DFT results

Q: What does DFT (PBEsol) give for orthorhombic zinc monoantimonide (pressurized to 8 GPa)?
A: The longest distance from Sb to its first shell of neighbours is 2.784 Å and the change in volume is -10.48 %.

Task: estimate the DFT (PBEsol) result for Sn₂CGe in Pmm2, #25.
Answer: volume 21.1 Å³ per atom

Task: estimate the DFT-LDA result for cobalt monosilicide in F4̄3m, #216 (remark: doubtful: it includes the strain energy of another functional's geometry).
Answer: energy relative to the P213 structure 1119 meV/atom

Q: What does DFT (PBEsol) give for GeSi3 in R3m?
A: The mean electron mass is 0.27 electron masses.

Task: estimate the PET-OMat-S (machine-learned potential) result for HfVSi₂ in R3̄m, #166.
Answer: elastic constant C11 204.7 GPa, elastic constant C12 165.6 GPa, elastic constant C13 80.95 GPa, elastic constant C33 209.1 GPa and elastic constant C44 63.87 GPa

Q: What does HSEsol give for elemental silicon-XII (remark: doubtful: the gap is so narrow that the bands may be crossed or inverted)?
A: The theoretical smallest direct gap is 1.124 eV.
Experiment gives Si (Fd-3m) a smallest direct gap of 3.29 eV (at 300 K, by electroreflectance, on a single crystal).

Q: What does DFT (PBE) give for K₂AuGaH₆ in Fm3̄m, #225 (pressurized to 3 GPa)?
A: The volume is 11.6 Å³ per atom.

Q: What does TPSS give for CsCl-type SiRu?
A: The density of states within about 0.2 eV of the Fermi level is 0.145 states/eV per atom.

Q: What does WC give for GeSiO₄ in P2₁, #4?
A: The theoretical smallest direct gap is 4.546 eV.

Task: estimate the PET-OMat-S (machine-learned potential) result for Hf₂VN₃ in P2/m, #10.
Answer: volume 11.0 Å³ per atom

Q: What does DFT (PBE) give for beta-trisilicon tetranitride (remark: doubtful: it includes the strain energy of another functional's geometry)?
A: The energy of formation is -1.17 eV per atom.
In experiments on it, the formation enthalpy is -828 kJ/mol, or -1.226 eV/atom (powder, 298.15 K, fluorine combustion calorimetry).

Task: estimate the WC result for CoCu in P6̄m2, #187 (+1% strain applied along the [112̄0] axis).
Answer: density of states within about 0.2 eV of the Fermi level 1.031 states/eV per atom, mean Fermi velocity 3.079 10⁵ m/s, spin polarisation near the Fermi level -65.41 % and largest spin moment on one atom 1.574 μB

Q: What does PBE0@PBE give for lithium orthogermanate in P1̄, #2?
A: The theoretical smallest direct gap is 6.689 eV.

Task: estimate the DFT-LDA result for VHfCN in R3m, #160 (+2% strain applied along the [11̄00] axis).
Answer: density of states within about 0.2 eV of the Fermi level 0.457 states/eV per atom and mean Fermi velocity 3.980 10⁵ m/s

Task: estimate the GW (G₀W₀@PBE) result for SrO2 in I4/mmm.
Answer: theoretical band gap 5.19 eV

Task: estimate the r²SCAN+rVV10 result for PtNi₃Al₄ in Pm, #6 (remark: doubtful: it includes the strain energy of another functional's geometry).
Answer: energy of formation -0.68 eV per atom

Task: estimate the DFT (PBE) result for h-scandium(III) nitride in P6₃/mmc, #194 (wurtzite-type initial configuration).
Answer: shear modulus (Hill average) 69.80 GPa, Young's modulus (Hill average) 182.9 GPa, elastic constant C11 215.9 GPa, elastic constant C12 159.7 GPa and elastic constant C13 89.14 GPa

Q: What does DFT (r2SCAN) give for Co₄NiSi₁₀ in R3̄m, #166 (shear strain of +4.5% between the [11̄00] and [0001] directions)?
A: The theoretical band gap is 0.00 eV.

Q: What does DFT (PBE) give for Na₃Fe₃NiO₈ in R3̄m, #166 (+0.8% biaxial strain parallel to (0001)) (remark: doubtful)?
A: The net moment is 0.20 μB per atom.

Q: What does PET-MAD-S 1.6 (machine-learned potential) give for CsAgO in I4/mmm, #139 (+2% biaxial strain parallel to (001))?
A: The lowest optical phonon at the zone centre (negative if imaginary) is 34.95 cm⁻¹.

Task: estimate the DFT (PBE) result for Zn₅S₃Se₂ in R3m, #160 (pressurized to 2 GPa).
Answer: mean electron mass 0.16 electron masses

Task: estimate the SevenNet-l3i5 (machine-learned potential) result for Pb₃HfTi₂O₉ in P4/mmm, #123 (remark: without LO-TO splitting).
Answer: top optical phonon 702 cm⁻¹

Task: estimate the DFT (PBE) result for GaScO₃ in R3c, #161 (+1.6% strain along [112̄0], no Poisson relaxation).
Answer: mean electron mass 0.46 electron masses

Task: estimate the DFT (PBEsol) result for AgTlI₂ in I4/mcm, #140 (-0.5% biaxial strain parallel to (001)) (remark: without LO-TO splitting).
Answer: top optical phonon 138 cm⁻¹